Calculated properties

When the lead hafnium titanium sulfide Pb3HfTi2S9 (Cmmm) is calculated with r2SCAN, the volume is 23.1 Å³ per atom.
When the cobalt nickel silicide CoNi4Si10 (I4/mmm) ((001) biaxial strain, ε = +1%) is calculated with r2SCAN+rVV10, the volume is 12.8 Å³ per atom.
When GeSi5C2 (R3m) (-1% biaxial strain in the (0001) plane) is calculated with GFN1-xTB (tight binding) (remark: doubtful: it relaxed to a cell whose proportions differ from the given one's by over 8%), the volume is 16.2 Å³ per atom.
We ran SevenNet-0 (machine-learned potential) on the sodium iron oxide Na2FeO3 (Cmc2_1) ((001) biaxial strain, ε = -0.5%) and found that its volume is 14.7 Å³ per atom.
When germanium(IV) oxide (C2/c) is calculated with PET-OMat-S (machine-learned potential), the volume is 16.6 Å³ per atom. Experimentally, GeO2 (P42/mnm) has a volume of 9.22 Å³/atom (diffraction).
We ran LDA on GeSSe (P3m1) and found that its volume is 20.0 Å³ per atom.
We ran PBEsol on PdTe2 (P-3m1) (-0.8% biaxial strain in the (0001) plane) and found that its volume is 23.7 Å³ per atom. As measured, unstrained PdTe2 (P-3m1) has a volume of 23.90 Å³/atom (113 K, diffraction).
When AsBa3N (Pm-3m) is calculated with PBEsol (remark: doubtful: two programs disagree under PBEsol), the volume is 30.5 Å³ per atom.
When dipalladium silicide (Fm-3m) ((001) biaxial strain, ε = +1.5%) is calculated with PBEsol, the volume is 15.2 Å³ per atom. As measured, unstrained Pd2Si (P-62m) has a volume of 13.94 Å³/atom (diffraction).
We ran MACE-MPA-0 (machine-learned potential) on HfSiCSn (P3m1) and found that its volume is 18.1 Å³ per atom.
When the cobalt zirconium titanium oxide Co2ZrTiO6 (R3) is calculated with rigid-ion Morse (force field), the volume is 11.3 Å³ per atom.
We ran MS2 on Ag5CuSn6 intermetallic (P-3m1) and found that its volume is 21.6 Å³ per atom.